Computed values

## Cs2PtH6 [Fm-3m]
HSEsol results
calculated lowest direct band-gap energy E$_{dir}$: 4.807 eV

## tetragonal magnesium sulphide [P4$_2$/mnm, No. 136]
SCAN results
volume per atom: 23 Å^3/atom
experiment: MgS (Fm-3m): volume = 17.61 Å³/atom (diffraction)

## monoclinic InHg$_2$AgSe$_2$S$_2$ [Cm, No. 8]
PBEsol results
remark: without LO-TO splitting
highest-frequency Γ mode without LO–TO splitting: 280 cm-1

## rhombohedral ZnAuPdLa [R3m, No. 160]
PBEsol results
θ$_D$ from elastic constants: 215.1 K

## chalcopyrite cadmium silicon arsenide, -1% (100) biaxial strain
PBEsol results
elastic strain energy: 1.407 meV/atom
average of the two in-plane principal stresses (tension taken as positive): -0.962 GPa

## trigonal dihafnium sulfide [P$\bar{3}$m1, No. 164]
RPA@r2SCAN results
E$_f$: -1.1 eV per atom

## triclinic AlAgSiTe$_3$Se [P1, No. 1]
PET-OMAD-S (machine-learned potential) results
volume per atom: 28 Å^3/atom

## orthorhombic Pb$_3$Si [Pmma, No. 51]
LDA results
lowest Γ-point phonon frequency excluding acoustic modes (imaginary reported as negative): 15.35 cm-1